DFT results

ordered Ga₀.₅Al₀.₅Sb (C222, orthorhombic) / DFT-HSE06 / computed widest gap in the density of states around E_F 1.275 eV / computed ε(lowest unoccupied) − ε(highest occupied) 1.275 eV
wurtzite GaP (P63mc), Bi substituting for Ga, 12.5% Bi / DFT-r2SCAN / computed widest gap in the density of states around E_F 0.387 eV / computed ε(lowest unoccupied) − ε(highest occupied) 0.387 eV; vs experiment: GaP (P63mc): band gap 2.19 eV (nanostructure, film, 10 K, photoluminescence excitation)
stillwellite-type lead borophosphate, neutral H in an interstitial position, 24-atom host supercell / DFT-r2SCAN / computed widest gap in the density of states around E_F 4.627 eV / computed ε(lowest unoccupied) − ε(highest occupied) 0.000 eV
RaPdO₃ (P6₃mc, hexagonal) / DFT-r2SCAN / computed widest gap in the density of states around E_F 1.846 eV / computed ε(lowest unoccupied) − ε(highest occupied) 1.846 eV
Ga4As3Sb (I-42m), neutral As vacancy (site 1 of 2), 32-atom cell / DFT-HSE06 / computed widest gap in the density of states around E_F 0.232 eV / computed ε(lowest unoccupied) − ε(highest occupied) 0.000 eV; vs experiment: GaAs0.75Sb0.25 (alloy, F-43m): band gap 1.08 eV (film, 300 K, photoemission)
CN (Pnnm), Ga substituting for N, 1 in 24 / DSH / computed widest gap in the density of states around E_F 4.952 eV / computed ε(lowest unoccupied) − ε(highest occupied) 4.952 eV
GaSe, S substituting for Se (site 1 of 3) in a sheet, 1 in 18 / DFT-HSE06 / computed widest gap in the density of states around E_F 2.778 eV / computed ε(lowest unoccupied) − ε(highest occupied) 2.778 eV
beta-YPS (C2/m, monoclinic), substitutional Ru on the Si site, doped with 16.7% ruthenium / optB88-vdW (remark: doubtful) / computed widest gap in the density of states around E_F 2.051 eV